{"compound": "GaAs3O6", "space_group": "Cmc21", "method": "r2SCANh", "remark": "without LO-TO splitting", "highest optical phonon frequency at Γ [1/cm]": 849}
{"compound": "LaIr2Ge2", "space_group": "P4/nmm", "method": "r²SCAN", "ω_log (r2SCAN) [meV]": 10.7, "r2SCAN London penetration depth λL in the clean limit [nm]": 65, "r2SCAN superconducting coherence length in the clean limit [nm]": 218, "r2SCAN superconducting gap anisotropy on the Fermi surface [%]": 38, "r2SCAN product λ⟨ω²⟩ of EPC constant and mean square phonon frequency [meV²]": 118}
{"compound": "Hf4NiRh", "space_group": "F-43m", "method": "r²SCAN", "mean atomic volume [Å3/atom]": 18.6}
{"compound": "chalcopyrite lithium gallium telluride", "method": "Meep, on r2SCAN with the gap of HSE06", "wire-grid polarizer extinction ratio at 248 nm [dB]": 59.5, "WGP transmission T (λ = 248 nm) [%]": 41}
{"compound": "Li2SrSiTe4", "space_group": "I-42m", "method": "r²SCAN", "formation energy per atom [eV/atom]": -1.00}
{"compound": "YZr2N3", "space_group": "P-3m1", "method": "phonons alone in r2SCAN, at 300 K", "electron MFP at room temperature (r²SCAN, incl. SOC correction if any) [nm]": 6.4, "r2SCAN electron-phonon resistivity at room temperature, SOC-corrected where applicable [uOhm cm]": 18.89}
{"compound": "Y3Se2S2", "space_group": "C2/m", "method": "GGA-PBEsol", "electron-phonon resistivity at room temperature along the direction of highest conductivity [uOhm cm]": 25.30, "ratio of the resistivity along the least conductive direction to that along the most conductive": 1.86, "phonon-limited electrical resistivity at 77 K from the Ziman formula [uOhm cm]": 5.15, "phonon-limited (1/ρ)(dρ/dT) at room temperature [% per K]": 0.367, "electron momentum relaxation time at room temperature (Drude model) [fs]": 13.1, "DFT-PBEsol intraband plasma frequency [eV]": 3.31}
{"compound": "FeCo6Al5", "space_group": "P-3m1", "method": "r²SCAN", "mean atomic volume [Å3/atom]": 11.4}
{"compound": "bixbyite In2O3", "space_group": "Ia-3", "method": "r2SCANh", "computed Eg (direct) [eV]": 2.49, "computed band gap in the presence of spin-orbit coupling [eV]": 2.49, "density ρ [g/cm³]": 7.11, "decomposition energy ΔEd (compound minus competing phases) [meV atom⁻¹]": -537, "observed": "band gap 2.93 eV (single crystal, photoelectron spectroscopy), band gap 2.9 eV (cubic bixbyite), density 7.179 g/cm³ (D5_3)"}
{"compound": "Bi2NiMnO6 (bismuth nickel manganese oxide)", "space_group": "C2/c", "system": "temperature: 300", "method": "HSE", "τ_4ph⁻¹/τ_tot⁻¹ for heat-carrying phonons at room temperature (HSE06, Boltzmann equation) [%]": 14.8, "phonon mean free path at 50% cumulative lattice thermal conductivity at room temperature (BTE, HSE06) [nm]": 16.1}
{"compound": "Zr2NiAl3(11-20) surface", "space_group": "R-3m", "method": "r²SCAN", "surface energy σ [J/m²]": 1.97}
{"compound": "FeSi4P4", "space_group": "P1", "method": "perturbation theory (r2SCAN)", "high-frequency dielectric constant ε∞ used in the AMSET calculation": 14.7}